Crystal & Space group & System & Theory & Volume per atom [A^3/atom] & measured \\
\hline
Zr$_{2}$Co$_{2}$Pb & P4/mbm, tetragonal & - & r²SCAN & 17.9 & - \\
Sr$_{4}$CaGe$_{3}$ & I4/mcm, tetragonal & - & r²SCAN & 31.9 & - \\
CaY$_{2}$Ge$_{4}$O$_{12}$ & P4/nbm, tetragonal & - & r2SCAN+rVV10 & 13.3 & - \\
LiSrTaF8 & I-4 & no spin & r2SCAN+U & 13.2 & - \\
Ba(BF4)2 & C2/m & no spin & r²SCAN & 12.6 & Ba(BF4)2 (C2/m): volume = 12.61 Å³/atom (200 K, diffraction) \\
InGeTe3 & P-31m & - & r²SCAN & 33.5 & - \\
silver antimony sulfide (AgSbS$_{2}$) & Pnma, orthorhombic & - & HSE06+D3 & 22.2 & AgSbS2 (C2/c): volume = 23.17 Å³/atom (diffraction) \\
CsDy$_{2}$Cl$_{7}$ & Pnma, orthorhombic & - & r2SCAN+rVV10 & 28.4 & - \\
Li$_{2}$SrGeTe$_{4}$ & I$\bar{4}$2m, tetragonal & - & r2SCAN+rVV10 & 30.1 & - \\
wurtzite InP & P63mc & - & HSE & 25.7 & InP (F-43m): volume = 25.27 Å³/atom (diffraction) \\
TiFe7 & Im-3m & - & r²SCAN & 12.0 & - \\
Cu$_{2}$CoO$_{4}$ & Fd$\bar{3}$m, cubic & - & r2SCAN+U & 10.0 & - \\
BiSc$_{3}$Te$_{2}$ & P$\bar{3}$m1, trigonal & - & r2SCAN+rVV10 & 25.7 & - \\
La$_{3}$Rh$_{4}$Ge$_{4}$ & Immm, orthorhombic & - & r²SCAN & 20.5 & - \\
Mo$_{2}$Se$_{3}$S & P3m1, trigonal & - & r2SCAN+rVV10 & 20.0 & - \\
BaAu$_{4}$Ga$_{4}$ & I4/m, tetragonal & - & r²SCAN & 21.5 & - \\